First-principles data

At the Stillinger-Weber (force field) level, Cd3Hg3S2Se4 in P1, No. 1 shows a transverse speed of sound in a polycrystal of 1.990 km/s and an elastic Debye temperature of 220.7 K.
According to DD-RSH-CAM, Bi2O2Se in I4/mmm (+1.5% uniaxial strain along [001], other dimensions held) has a calculated band gap of 1.1 eV.
According to HSE06, CuAgIn4Sn4 in Amm2 (remark: doubtful: the cell and its end members may not have kept one structure) has an energy of mixing from AgIn2Sn2 and CuIn2Sn2 in the Fmm2 structure of 9.843 meV/atom.
At the OFR2 level, Pb4GeTe5 in Immm, No. 71 (remark: doubtful: it includes the strain energy of another functional's geometry) shows a formation energy of -0.4 eV per atom.
According to mBEEF, TiV2Ru in F-43m, No. 216 (pressurized to 9 GPa) has a volume of 13 Å³ per atom.
At the MACE-MPA-0 (machine-learned potential) level, Zr2InN in R-3m (remark: without LO-TO splitting) shows a highest zone-center phonon of 425 cm⁻¹.
According to PBEsol, In2Ga5AlP8 in P3m1, No. 156 has an elastic constant C13 of 38.05 GPa, an elastic constant C33 of 173.1 GPa, an elastic constant C44 of 35.16 GPa, a Poisson's ratio (Hill average) of 0.266, a Vickers hardness (empirical estimate) of 6.617 GPa and a longitudinal speed of sound in a polycrystal of 5.764 km/s.
According to MS-B86bl, MnV3P2 in I4mm, No. 107 has a volume of 13 Å³ per atom.
At the ωB97X level, tetragonal calcium tungsten oxide shows a calculated smallest direct gap of 11.08 eV.
According to HSE03, CaPdGa2Pb in I4mm has a density of states within about 0.2 eV of the Fermi level of 0.256 states/eV per atom.
At the PBEsol level, Cd2In2O5 in R3m, No. 160 shows a formation energy of -1.3 eV per atom.
According to PBE0, Ge3SeTe2 in P3m1, No. 156 has a volume of 26 Å³ per atom.
At the HSE06 level, Ru5Ni in P-6m2, No. 187 (uniaxial strain ε = +3.6% along [1-100]) shows a calculated band gap of 0.0 eV.
At the PBEsol level, BaTeI in Immm (remark: doubtful) shows a static dielectric constant of 8.
According to r²SCAN, RuB2 in Pmmn (-1% biaxial strain in the (100) plane) has a volume of 9 Å³ per atom. Experimentally, unstrained RuB2 (Pmmn) has a volume of 8.97 Å³/atom (diffraction).
According to r²SCAN, ThCr2Si2-type SrCo2Si2 in I4/mmm, No. 139 (remark: without LO-TO splitting) has a highest zone-center phonon of 401 cm⁻¹.
At the PBEsol level, D022 TaNi3 in I4/mmm, No. 139 (-1.2% equibiaxial strain in (001)) shows a volume of 12 Å³ per atom. In experiments on unstrained TaNi3 (I4/mmm), the volume is 12.26 Å³/atom (diffraction).
At the EAM (force field) level, Ni2Co3Pd in P-6m2, No. 187 (-1% equibiaxial strain in (11-20)) shows a lowest optical phonon at the zone centre (negative if imaginary) of 57.30 cm⁻¹.
At the MS0 level, hexagonal zinc telluride in P6_3mc, No. 186 (strained +3.6% in shear between [11-20] and [0001]) shows an energy relative to the unstrained cell of 1.303 meV/atom and a shear stress of 0.739 GPa.
At the HSE06 level, InHf2Ti in P4/mmm, No. 123 shows a volume of 21 Å³ per atom.
At the OFR2 level, Mg2ZnCdTe4 in Pm, No. 6 (+2.4% equibiaxial strain in (001)) shows an energy relative to the unstrained cell of 6.581 meV/atom and a mean in-plane stress, positive in tension of 1.517 GPa.
At the HSE12s level, SrInN in P4/nmm, No. 129 shows a bulk modulus of 66 GPa.
According to WC, Sr2AuN in R3m has a calculated band gap of 0.5 eV.
According to MVS, Rb2CN2 in C2/m has an electron effective mass of 0.62 electron masses.
According to HSE06, AlBAs2 in P-4m2 (-0.75% biaxial strain in the (001) plane) has a volume of 18 Å³ per atom.
According to PET-OMAD-S (machine-learned potential), InAl4P3Bi2 in R3m, No. 160 has an elastic constant C44 of 16.99 GPa, a Poisson's ratio (Hill average) of 0.338, a longitudinal speed of sound in a polycrystal of 4.244 km/s, a transverse speed of sound in a polycrystal of 2.100 km/s and an elastic Debye temperature of 238.4 K.
At the HISS level, WMo5 in C2/m, No. 12 (remark: doubtful: the average over energy may be far from the value at the Fermi level itself, and can even change the other way) shows a density of states within about 0.2 eV of the Fermi level of 0.383 states/eV per atom.
According to HSE06, Ir5Al4Ge in P4/mmm, No. 123 (uniaxial strain ε = -1% along [110]) has a calculated band gap of 0.0 eV.
According to BLYP, dimanganese phosphide in I4/mcm, No. 140 has a density of states within about 0.2 eV of the Fermi level of 1.242 states/eV per atom.
At the MS-PBEl level, tantalum monoxide in P4/nmm, No. 129 shows a volume of 12 Å³ per atom. Experimentally, TaO (Fm-3m) has a volume of 10.81 Å³/atom (diffraction).
According to PET-OMat-S (machine-learned potential), KScSSe in P3m1 has a formation energy of -1.6 eV per atom.
At the PBEsol level, AlN in F-43m shows a birefringence (extraordinary less ordinary index) of 0.000.